Computed values

| Formula | Symmetry | System | Theory | Remark | Result | measured |
|---|---|---|---|---|---|---|
| gas-phase reaction Ni(C5Me5)2 → Ni(C5Me5) + C5Me5 | - | - | ωB97M(2)//PBE0-D3(BJ) | not checked against measurements; a ground state's spin is unsure | bond strength as the dissociation enthalpy at T = 298 K 383.9 kJ/mol | - |
| tetragonal (P42/nmc) HfO2 with Ti on 12.5% of the cation sites | - | clamped to the polar phase's (001) plane at +2% biaxial strain, in its own lowest orientation, one quasi-random Hf28Ti4O64 cell | r²SCAN | not checked against measurements; the tetragonal cell is distorted, and is tetragonal only on average | shortest edge length of the pseudo-cubic unit cell 5.018 angstrom; intermediate edge length of the pseudocubic cell 5.090 angstrom; max(a_pc, b_pc, c_pc) 5.343 angstrom | - |
| rutile tin(IV) oxide | P4_2/mnm | Ti_i center | HSE06 | a lower state may be missing; this method missed its lab check on levels | ZPL energy for hole capture by the +3 charge state 1.93 eV; d_FC (hole capture, initial charge state +3) 1.11 eV; mean phonon energy ħω for hole capture at q = +3 70 meV; lower bound on the electron–phonon coupling strength (Huang–Rhys S) for hole capture at defect charge +3 15.8; classical barrier height E_b for nonradiative h⁺ capture at q = +3 0.15 eV; emission peak energy for radiative hole capture in charge state +3 0.82 eV | - |
| NH2/NH-terminated amorphous Si3N4 (4.3 NH2/nm², 4.3 NH/nm²) | - | reaction RuO4 → RuO4* (in which the surface's Si-N bond parts) at a full inhibitor layer of butanoic acid (bound by nPrCOOH + NH2* → C4H7O2* + NH3; 4.3 per nm²), less one molecule per cell,, surface cell area 1.16 nm², p = 10 Pa | transition-state theory on rev-vdW-DF2//r²SCAN+rVV10 | not checked against measurements; from a constrained structure, not a true saddle; its edge-sharing tetrahedra may be unusually reactive; one patch of a glass that a learned potential made; other bonds change too; the slab has a lower form; with estimated vibrations | base-10 logarithm of the unimolecular rate constant from the adsorbed state in s⁻¹ at 250 °C -32.2 | - |
| LaNi | Cmcm | setting with a shortest and b longest | PBEsol | - | lattice constant a 3.787 angstrom; b-axis length 10.692 angstrom; unit-cell edge length c 4.284 angstrom | a = 3.907, b = 10.81, c = 4.396 Å (on the paper's own axes) |
| thermally activated atomic layer deposition of Mo3Si on the Si termination of Mo3Si(110) by alternating exposure to Mo[N(CH3)2]4 and then SiH4 | - | doses: 10 Pa for 2 s then 100 Pa for 10 s, with 5 s purges | a mean-field microkinetic model on RPBE//rev-vdW-DF2 (worse than guessing on published processes) | this model missed its lab check; growth from the precursor alone may be false; the model has no sink for the precursor's carbon, so any that stays limits growth; saturation is unsure, as dense layers rebuild the surface; no growth of Mo3Si; that may be false, as this functional puts deposition too far uphill | net Mo atom uptake per ALD cycle at 100 °C 0.00 atoms/nm²; net Si atom uptake per ALD cycle at 100 °C 0.00 atoms/nm²; net Mo atom uptake per ALD cycle at 200 °C 0.00 atoms/nm²; net Si atom uptake per ALD cycle at 200 °C 0.00 atoms/nm²; net Mo atom uptake per ALD cycle at 300 °C 0.00 atoms/nm²; net Si atom uptake per ALD cycle at 300 °C 0.00 atoms/nm² | - |
| reaction 2 NiCp2(g) + SiH3N(CH3)2(g) → Ni2Si(s) + 4 CpH(g) + CH3NCH2(g) | - | - | ωB97M-V with measured sublimation enthalpies and rev-vdW-DF2's formation energy of the solid | this method missed its lab check | 298 K reaction enthalpy -1.92 eV | - |
| non-crystalline In–Ga–Zn oxide with [In]:[Ga]:[Zn] = 10:1:1 | - | In atom (bonded to 6 O; 3.82 Å from the defect) at interstitial H (charge +1; as a hydroxyl; nearest metals Zn at 2.2 Å, In at 2.5 Å, In at 2.6 Å, In at 2.7 Å and In at 2.9 Å) | LAK on r²SCAN geometries | such values missed their lab check, which had only other elements; a learned potential made the glass | C_Q (e²qQ/h) of ¹¹⁵In -236 MHz | - |
| gas-phase reaction MoOBr3 + NH3 → MoOBr2(NH2) + HBr | - | - | PBE0-D3(BJ) | - | absolute wavenumber of the transition state's imaginary normal mode 274 1/cm; TS N-H bond distance (cleaving bond) 1.835 angstrom; TS Mo-Br bond distance (cleaving bond) 2.972 angstrom; length of the incipient Br-H bond at the first-order saddle point 1.473 angstrom; length of the incipient Mo-N bond at the first-order saddle point 1.991 angstrom | - |
| bond scission in a free Pt(CO)2(PH3) molecule to form Pt(CO)2 and PH3 | - | - | ωB97M-V//ωB97X-D3(BJ) | not checked against measurements | D_0 0.89 eV | - |
| α-PbO2 phase of TiO2 with 1 Nd substituting for Ti and 1 F for O per 8-formula-unit cell | - | most stable configuration found, fully relaxed cell | r²SCAN+rVV10 | this method missed its lab check; the rutile cell is partly reconstructed; the α-PbO2-type cell is partly reconstructed; these methods wrongly put other TiO2 phases below rutile; the α-PbO2-type cell's phonons weren't tested | energy difference ΔE relative to the rutile structure -57.4 meV per formula unit | - |
| amorphous In-Ga-Zn oxide (In:Ga:Zn = 2:3:1) | - | In atom (neighbours O at 2.07, 2.13, 2.13, 2.19 and 2.48 Å; nearest metal Ga at 3.09 Å; 4.04 Å from the defect) at an O vacancy holding two H (charge +1; as H2; the missing O was bonded to 1 In, 2 Ga and 1 Zn; nearest metals Ga at 2.1 Å, Ga at 2.3 Å, In at 2.4 Å, Zn at 2.8 Å and Ga at 3.4 Å) | r²SCAN | not checked against measurements; a learned potential made the glass; this method's Ga and In couplings were 30 to 70% too small in two measured radicals; the isotropic part lacks core polarization; this form is never the stable one in HSE06 | A_iso(¹¹⁵In) 103 MHz; ¹¹⁵In A-tensor principal value (smallest by absolute value) 102 MHz; principal hyperfine parameter A_ii of ¹¹⁵In (second largest in magnitude) 102 MHz; ¹¹⁵In HFCC (largest-magnitude principal component) 103 MHz | - |
| an isolated pair of neutral Co and Cd atoms | - | lowest electronic state found, head-on collision, by centre-of-mass energy | scalar-relativistic MP2 | not checked against measurements | closest-approach distance at 1 eV 2.052 angstrom; closest-approach distance at 3 eV 1.871 angstrom; closest-approach distance at 10 eV 1.624 angstrom; closest-approach distance at 100 eV 1.087 angstrom; closest-approach distance at 300 eV 0.837 angstrom | - |
| an adlayer of NO on Mo(111) | - | 1.2 nm² cell | rev-vdW-DF2 | at best metastable in rev-vdW-DF2 | electron work function at a surface coverage of 6.7 nm⁻² 5.39 eV; layer-averaged Bader charge of the adsorbates at a surface density of 6.7 nm⁻² -1.34 e | - |
| otherwise H-terminated Si(110) | - | band of the rock of SiH2 bonded to Cl and Si (mixed with the motion of the slab's own bonds; one mode per cell) at the reacting site before the step SiH2Cl* → SiH* + HCl(g) (at two bonded surface atoms (Si-SiH2Cl and Si-H)), 1.3 nm² supercell | r²SCAN+rVV10 | not checked against measurements; this method's intensities are noisy on Si and Ge, and weak ones by twofold or more | absolute IR intensity A per cell (E-field perpendicular to the surface) 0.0 km/mol | - |
| indium gallium zinc oxide | P2/m | H_i center, Ga and Zn ordered in rows, charge +1, C1 but nearly Cs symmetry, local vibrational mode: the highest of 3, mainly a stretch of O-H | r²SCAN | - | ν_harm 3652 1/cm; ω_harm (defect H → D) 2652 1/cm; harmonic vibrational frequency with ¹⁸O substituted for ¹⁶O at an O site 0.97 Å from the defect H atom 3642 1/cm | - |
| the reaction Ti(CH3NCH2)(N(CH3)2)* → Ti(N(CH3)2)* + CH3NCH2* on N/Ti-terminated TiN(100) | - | - | harmonic transition-state theory on optB88-vdW//rev-vdW-DF2 | the same calculation in rev-vdW-DF2 missed its lab check on barriers | log₁₀ of the forward rate constant k_f (s⁻¹) at 200 °C -8.2; log₁₀ of the forward rate constant k_f (s⁻¹) at 300 °C -4.3; log₁₀ of the forward rate constant k_f (s⁻¹) at 400 °C -1.6; lg(k_rev/s⁻¹) at 300 °C, site-normalised, unit coverages 12.9 | - |
| SiH2F(ads) → SiHF(ads) + H(ads) on the Ru(0001) surface | - | - | r²SCAN+rVV10//rev-vdW-DF2 | the same calculation in rev-vdW-DF2 missed its lab check | activation energy from the adsorbed reactant 0.02 eV | - |
| polar dissociation of an isolated SnF3I molecule to SnF2I⁺ and F⁻ by electron impact | - | - | PBE0-D3(BJ)//ωB97X-D3(BJ) | not checked against measurements | thermodynamic threshold energy at 0 K 10.11 eV | - |
| reaction Ir(cyclo[CCHCHCHCH])(CO)2* → Ir(CO)2* + cyclo[CCHCHCHCH]* on Si-terminated IrSi(011) (axes b < a < c) | - | - | RPBE//rev-vdW-DF2 | - | activation energy from the adsorbed reactant 0.58 eV | - |
| gaseous SiEtCl3 | - | - | PBE0-D3(BJ) | - | electric dipole moment 2.15 D; HOMO energy level -8.97 eV; calculated E_gap (HOMO-LUMO) 8.58 eV; ZPVE 187.7 kJ/mol; molar entropy under standard conditions of pressure, 298 K 386 J/(mol K); harmonic frequency of the strongest IR band 602 1/cm | - |
| F-43m 3C-SiC with Al impurities filling 6.25% of the Si sites (N_Al = 3.0×10²¹ cm⁻³) | - | neutral dopants in a periodic supercell, undoped r2SCAN lattice parameters, without SOC | LAK on r²SCAN geometries | not checked against measurements | distance of E_F below the VB edge 0.216 eV; distance of the Fermi level below the bottom of the conduction band 2.336 eV | - |
| clean Cu(111) | - | ordered monolayer of the phosphonic acid C6H7O3P (R-PO(OH)2 → RPO3* + H2, R = phenyl), 4.55 molecules/nm², 2 per cell | optB88-vdW on rev-vdW-DF2 geometries | not checked against measurements; noisy by about 0.05 eV | WF of the uncoated surface 5.08 eV | - |
| Co + Rb system (two neutral atoms in free space) | - | most stable electronic state found, plus sign indicates excess positive charge on the Rb side | scalar-relativistic r²SCAN | - | dipole moment function μ(R) at R = 0.6 Å -0.25 D; dipole moment function μ(R) at R = 0.7 Å 1.72 D; dipole moment function μ(R) at R = 0.8 Å 2.19 D; dipole moment function μ(R) at R = 0.9 Å 0.47 D; dipole moment function μ(R) at R = 1 Å -0.59 D; dipole moment function μ(R) at R = 1.1 Å -0.89 D | - |